Simulation summary

formula, method, V/N [A^3/atom], observed
cubic BaF2, revPBE, 21.3, volume 19.86 Å³/atom (diffraction)